Calculated properties

## Cu$_2$GeSeS$_2$ [Imm2, No. 44]
r2SCAN+rVV10 results
enthalpy of formation: -0.38 eV atom⁻¹

## Th5Rh2 [C2/c]
r²SCAN results
enthalpy of formation: -0.54 eV atom⁻¹

## MnCo$_8$ [I4/mmm, No. 139]
r²SCAN results
enthalpy of formation: -0.01 eV atom⁻¹

## Cu$_2$CdSiTe$_4$ [Pmn2$_1$, No. 31]
r2SCAN+rVV10 results
enthalpy of formation: -0.20 eV atom⁻¹

## Ba2Ge3O8 [C2/m]
r²SCAN results
enthalpy of formation: -2.24 eV atom⁻¹

## Sc$_2$RhGa [Fm$\bar{3}$m, No. 225]
r²SCAN results
enthalpy of formation: -0.82 eV atom⁻¹

## Ta$_3$C$_2$ [P$\bar{3}$m1, No. 164]
r²SCAN results
enthalpy of formation: -0.68 eV atom⁻¹

## CuCd$_2$InS$_4$ [I$\bar{4}$2m, No. 121]
GGA-PBEsol results
enthalpy of formation: -0.56 eV atom⁻¹

## lanthanum oxysulphate (La$_2$O$_2$(SO$_4$)) [C2/c, No. 15]
r²SCAN results
enthalpy of formation: -2.96 eV atom⁻¹

## CuNbTe2 [P21/m]
optB86b-vdW results
enthalpy of formation: -0.32 eV atom⁻¹

## pyrite-type tin(IV) oxide
r²SCAN results
enthalpy of formation: -1.77 eV atom⁻¹
experiment: SnO2 (tetragonal, P42/mnm): formation enthalpy -580.7 kJ/mol (298 K)

## ErCu2Ga2 [P4/nmm, no. 129]
r²SCAN results
enthalpy of formation: -0.47 eV atom⁻¹

## CsLaS$_2$ [R$\bar{3}$m, No. 166]
r²SCAN results
enthalpy of formation: -2.18 eV atom⁻¹

## ordered Mg$_{0.125}$Cd$_{0.875}$O [P3m1, No. 156]
HSE06 results
enthalpy of formation: -1.22 eV atom⁻¹

## Zr$_4$Os$_2$In$_5$ [Pbam, No. 55]
r²SCAN results
enthalpy of formation: -0.41 eV atom⁻¹

## CaTi$_3$Bi$_4$ [Fmmm, No. 69]
r²SCAN results
enthalpy of formation: -0.47 eV atom⁻¹

## YAuSb [P6$_3$/mmc, No. 194]
r²SCAN results
enthalpy of formation: -0.99 eV atom⁻¹

## Ti$_3$SiN$_4$ [Pm$\bar{3}$m, No. 221]
HSE06 results
enthalpy of formation: -1.16 eV atom⁻¹

## CoTe$_6$O$_{13}$ [R$\bar{3}$, No. 148]
r2SCAN+U results
enthalpy of formation: -1.18 eV atom⁻¹
experiment: formation enthalpy -2213 kJ/mol (at 298 K, by acid-solution calorimetry)

## boron nitride (BN) [P6$_3$/mmc, No. 194]
r2SCAN+rVV10 results
enthalpy of formation: -1.40 eV atom⁻¹
experiment: formation enthalpy -252.5 kJ/mol (hexagonal, 298 K)

## KBa$_4$Bi$_3$O [I4/mcm, No. 140]
r2SCANh results
enthalpy of formation: -1.51 eV atom⁻¹

## K$_2$Zn$_3$O$_4$ [C2/c, No. 15]
r²SCAN results
enthalpy of formation: -1.59 eV atom⁻¹

## Ni6ZnSb [Fm-3m]
r²SCAN results
enthalpy of formation: -0.10 eV atom⁻¹

## MgBe$_2$Se$_3$ [Cc, No. 9]
r²SCAN results
enthalpy of formation: -1.07 eV atom⁻¹

## TlScMo$_2$O$_8$ [P$\bar{3}$m1, No. 164]
r²SCAN results
enthalpy of formation: -2.39 eV atom⁻¹

## ordered Cd$_{0.8}$Zn$_{0.2}$Te [R3m, No. 160]
HSE06+D3 results
enthalpy of formation: -0.47 eV atom⁻¹

## SrPrCoO$_4$ [I4mm, No. 107]
r²SCAN results
enthalpy of formation: -2.68 eV atom⁻¹

## Bi2MnPdO6 [C2/c]
r2SCAN+U results
enthalpy of formation: -1.29 eV atom⁻¹

## AgTa$_3$O$_8$ [Ibam, No. 72]
r²SCAN results
enthalpy of formation: -2.73 eV atom⁻¹

## Ca3CdO4 [Cmmm]
r2SCAN0 results
enthalpy of formation: -2.73 eV atom⁻¹

## Hf3CSb [Cmcm]
r²SCAN results
enthalpy of formation: -0.80 eV atom⁻¹

## YGaS3 [Ama2]
r2SCAN+rVV10 results
enthalpy of formation: -1.56 eV atom⁻¹